Calculations on Sr2NiWO6 (strontium nickel tungstate) (No. 124) with PBEsol (remark: not the ground state) yield a cell volume per atom of 12 A^3/atom. In experiments on Sr2NiWO6 (I4/m), the volume is 12.22 Å³/atom (diffraction).
Calculations on TaZn3 (No. 221) with r2SCAN yield a cell volume per atom of 15 A^3/atom.
Calculations on HfAgTeSe (No. 160) (at 8 GPa) with LDA yield a cell volume per atom of 20 A^3/atom.
With PET-OMat-S (machine-learned potential), we obtain for NaSmS2 (P4/mmm) (-0.8% biaxial strain in the (001) plane) a cell volume per atom of 23 A^3/atom.
Calculations on TaSi (No. 65) with PBE yield a cell volume per atom of 16 A^3/atom.
Calculations on IrMoO5 (Amm2) with SevenNet-l3i5 (machine-learned potential) yield a cell volume per atom of 13 A^3/atom.
Calculations on AuCdIn8 (No. 21) with PW91 yield a cell volume per atom of 27 A^3/atom.
With MACE-MPA-0 (machine-learned potential), we obtain for Mg2Ni (Fm-3m) a cell volume per atom of 20 A^3/atom. Experiment gives Mg2Ni (P6222) a volume of 17.25 Å³/atom (diffraction).
Calculations on beta-GaSe (P63/mmc) (at 1 GPa) with PET-OMAD-S+D3(BJ) (machine-learned potential) yield a cell volume per atom of 22 A^3/atom. When GaSe (P63/mmc) at ambient pressure is measured, the volume is 24.13 Å³/atom (diffraction).
With PET-OMAD-S (machine-learned potential), we obtain for Al2NP (R3m) a cell volume per atom of 15 A^3/atom.
With PBEsol, we obtain for LaYMn2O6 (No. 164) a cell volume per atom of 13 A^3/atom.
With GFN1-xTB (tight binding), we obtain for W4Se7Te (P3m1) (+1.5% biaxial strain in the (0001) plane) a cell volume per atom of 19 A^3/atom.